When La3SbTe2 in Immm, orthorhombic is calculated with r2SCAN+rVV10, the elastic tensor component C11 is 98.0 GPa, the elastic tensor component C12 is 14.0 GPa, the elastic tensor component C13 is 64.4 GPa, the elastic tensor component C22 is 154 GPa, the elastic tensor component C23 is 14.3 GPa and the elastic tensor component C33 is 96.2 GPa.

When C20H20Cl2MnN4O2 in P-1, triclinic is calculated with r2SCAN+rVV10, the elastic tensor component C44 is 20.5 GPa, the elastic tensor component C55 is 1.7 GPa, the elastic tensor component C66 is 4.9 GPa, the elastic tensor component C14 is -0.6 GPa, the elastic tensor component C15 is -0.1 GPa and the elastic tensor component C16 is 0.4 GPa.

When Ti2FePt in P4/mmm, tetragonal is calculated with r2SCAN, the elastic tensor component C11 is 216 GPa, the elastic tensor component C12 is 134 GPa, the elastic tensor component C13 is 141 GPa, the elastic tensor component C33 is 253 GPa, the elastic tensor component C44 is 71.7 GPa and the elastic tensor component C66 is 60.1 GPa.

When K2Zn(SeO4)2·6H2O in P21/c is calculated with r2SCAN, the elastic tensor component C44 is 9.7 GPa, the elastic tensor component C55 is 16.4 GPa, the elastic tensor component C66 is 8.7 GPa, the elastic tensor component C15 is -4.4 GPa, the elastic tensor component C25 is 0.3 GPa and the elastic tensor component C35 is 0.0 GPa.

We ran r2SCAN on CaZn2TeO6 in R3, rhombohedral and found that its elastic tensor component C15 is 19.3 GPa.

We ran r2SCAN on CsPrP4O12 in P2_1, monoclinic and found that its elastic tensor component C46 is 4.3 GPa.

We ran r2SCAN on YAg in Pm-3m, cubic and found that its elastic tensor component C11 is 106 GPa, its elastic tensor component C12 is 55.7 GPa and its elastic tensor component C44 is 34.5 GPa. Experiment gives it a C11 of 102.4 GPa (300 K, experiment quoted from Morris et al. 2004), a C12 of 54 GPa (300 K, experiment quoted from Morris et al. 2004) and a C44 of 37.2 GPa (300 K, experiment quoted from Morris et al. 2004).

We ran r2SCAN on GdFe2Si2 in I4/mmm, tetragonal and found that its elastic tensor component C11 is 193 GPa, its elastic tensor component C12 is 101 GPa, its elastic tensor component C13 is 78.7 GPa, its elastic tensor component C33 is 234 GPa, its elastic tensor component C44 is 82.4 GPa and its elastic tensor component C66 is 101 GPa.